Calculations on CrNiAuPd (Pmmm) with BEEF-vdW yield a mean density of states in a window of roughly ±0.4 eV centred on E_F of 1.142 states/eV per atom, a spin polarization P close to the Fermi level of 70.57 %, a highest spin magnetic moment among all atomic sites of 3.352 μB and a ΔE_mix vs. P4/mmm CrAu2Pd and P4/mmm CrNi2Pd of 44.01 meV/atom.
With r2SCAN meta-GGA, we obtain for Ag2RuSc3 (P4/mmm) a mean density of states in a window of roughly ±0.4 eV centred on E_F of 0.655 states/eV per atom.
Calculations on TiZr2Zn3 (P4/mmm) with HSE06 hybrid DFT yield a mean density of states in a window of roughly ±0.4 eV centred on E_F of 0.359 states/eV per atom.
With HSE06 hybrid DFT, we obtain for Sc2AsSe (C2/m) a mean density of states in a window of roughly ±0.4 eV centred on E_F of 0.332 states/eV per atom.
Calculations on Mn3Pb (P4mm) with GGA-PBEsol yield a mean density of states in a window of roughly ±0.4 eV centred on E_F of 0.925 states/eV per atom, a G_VRH of 57.09 GPa, a Young's modulus (Voigt–Reuss–Hill average) of 145.4 GPa, an elastic stiffness c11 of 154.3 GPa, an elastic stiffness c12 of 93.07 GPa and an elastic stiffness c13 of 81.21 GPa.
Calculations on MgMn2O7Zn4 (R3m) with r2SCAN meta-GGA (remark: not the ground state) yield a mean density of states in a window of roughly ±0.4 eV centred on E_F of 0.065 states/eV per atom, a spin polarization P close to the Fermi level of 88.31 % and a highest spin magnetic moment among all atomic sites of 4.167 μB.
With HSE06 hybrid DFT, we obtain for NZr2 (P42/mnm) a mean density of states in a window of roughly ±0.4 eV centred on E_F of 0.355 states/eV per atom.
With GGA-PBEsol, we obtain for CaMg (Cmmm) a mean density of states in a window of roughly ±0.4 eV centred on E_F of 0.836 states/eV per atom, a G_VRH of 16.06 GPa, a Young's modulus (Voigt–Reuss–Hill average) of 40.11 GPa, a maximum zone-centre phonon frequency ω_max of the modelled cell of 206.4 cm-1, a Poisson's ratio (Voigt–Reuss–Hill average) of 0.249 and a polycrystalline longitudinal elastic wave velocity v_l of 5.215 km s⁻¹.
With GGA-PBEsol, we obtain for Ir3PtSn8 (Pm-3m) (remark: doubtful) a mean density of states in a window of roughly ±0.4 eV centred on E_F of 0.351 states/eV per atom and a ΔE_mix vs. Fm-3m PtSn2 and Fm-3m IrSn2 of -18.89 meV/atom.
With HSEsol, we obtain for rhombohedral CuLaO3 a mean density of states in a window of roughly ±0.4 eV centred on E_F of 0.176 states/eV per atom.
With optB88-vdW, we obtain for Co2PtNiAlSi (I212121) (-1% biaxial strain in the (100) plane) a mean density of states in a window of roughly ±0.4 eV centred on E_F of 0.910 states/eV per atom.
Calculations on Au4NbV3 (I4/mmm) with PBEsol+SOC yield a mean density of states in a window of roughly ±0.4 eV centred on E_F of 1.262 states/eV per atom.
With DFT-LDA, we obtain for Pt4PdAu (P2/m) a mean density of states in a window of roughly ±0.4 eV centred on E_F of 1.342 states/eV per atom.
Calculations on cadmium(II) selenide (P6222) with DFT-LDA yield a mean density of states in a window of roughly ±0.4 eV centred on E_F of 0.067 states/eV per atom.
With N12, we obtain for TaVIr2O8 (Immm) (+1% biaxial strain in the (001) plane) a mean density of states in a window of roughly ±0.4 eV centred on E_F of 0.505 states/eV per atom, a highest spin magnetic moment among all atomic sites of 0.000 μB, a strain energy of 4.139 meV/atom and an average of the two in-plane principal stresses (tension taken as positive) of 6.585 GPa.
With HSE06 hybrid DFT, we obtain for TaNb2Ag6In3 (Cmmm) a mean density of states in a window of roughly ±0.4 eV centred on E_F of 0.433 states/eV per atom.
With GAM, we obtain for In6Sb3SeTe2 (C2/m) a mean density of states in a window of roughly ±0.4 eV centred on E_F of 0.468 states/eV per atom.
With HSE06 hybrid DFT, we obtain for In4Al2N3Sb3 (P3m1) a mean density of states in a window of roughly ±0.4 eV centred on E_F of 0.143 states/eV per atom.
Calculations on HfRh2Sc (Fm-3m) with GGA-PBEsol yield a mean density of states in a window of roughly ±0.4 eV centred on E_F of 0.705 states/eV per atom.
With WC, we obtain for Hf4S3Se3Te2 (P3m1) a mean density of states in a window of roughly ±0.4 eV centred on E_F of 0.216 states/eV per atom.
Calculations on Ta3NbRu6 (Amm2) with GGA-PBEsol yield a mean density of states in a window of roughly ±0.4 eV centred on E_F of 0.701 states/eV per atom, a G_VRH of 79.60 GPa, a Young's modulus (Voigt–Reuss–Hill average) of 216.3 GPa, a maximum zone-centre phonon frequency ω_max of the modelled cell of 247.1 cm-1, a ΔE_mix vs. I4/mmm Ta2Ru3 and I4/mmm Nb2Ru3 of -0.063 meV/atom and a Poisson's ratio (Voigt–Reuss–Hill average) of 0.359.
With r²SCAN+SOC, we obtain for ordered SnS1.25Te0.75 (P3m1) a mean density of states in a window of roughly ±0.4 eV centred on E_F of 0.314 states/eV per atom.
With r2SCAN meta-GGA, we obtain for silver orthoarsenate (P-43n) a mean density of states in a window of roughly ±0.4 eV centred on E_F of 0.252 states/eV per atom.
Calculations on Ag3La4Pd2Zn3 (Fmm2) with GGA-PBEsol yield a mean density of states in a window of roughly ±0.4 eV centred on E_F of 0.706 states/eV per atom.
Calculations on WC-type molybdenum mononitride with r²SCAN+rVV10 yield a mean density of states in a window of roughly ±0.4 eV centred on E_F of 0.538 states/eV per atom.
With r²SCAN+D3(BJ), we obtain for Si4Ta3Te4Zr (I4mm) (+2.4% biaxial strain in (001), no Poisson relaxation) a mean density of states in a window of roughly ±0.4 eV centred on E_F of 0.356 states/eV per atom, a strain energy of 16.90 meV/atom and an average of the two in-plane principal stresses (tension taken as positive) of 5.064 GPa.
Calculations on GaHf3Rh6Zn2 (Immm) (at 5 gigapascals) with TM yield a mean density of states in a window of roughly ±0.4 eV centred on E_F of 0.433 states/eV per atom.
With HSE06 hybrid DFT, we obtain for InPt5 (P2/m) a mean density of states in a window of roughly ±0.4 eV centred on E_F of 0.638 states/eV per atom.
With r²SCAN+SOC, we obtain for Fe2Nb9Ru (C2/m) a mean density of states in a window of roughly ±0.4 eV centred on E_F of 0.684 states/eV per atom.
With GGA-PBEsol, we obtain for Ba6NaCd2In3 (Immm) (+2% biaxial strain in the (010) plane) a mean density of states in a window of roughly ±0.4 eV centred on E_F of 0.812 states/eV per atom, a strain energy of 3.392 meV/atom and an average of the two in-plane principal stresses (tension taken as positive) of 0.681 GPa.
In the lab, Au4Cr (Au4X structure, I4/m) shows an ordered moment of 3.2 μB (for Cr, literature magnetic measurement). With HISS, we obtain for Au4Cr (C2/m) a mean density of states in a window of roughly ±0.4 eV centred on E_F of 0.230 states/eV per atom and a highest spin magnetic moment among all atomic sites of 4.219 μB.
With DFT-LDA, we obtain for HfMo2S8W (P-6m2) a mean density of states in a window of roughly ±0.4 eV centred on E_F of 0.118 states/eV per atom.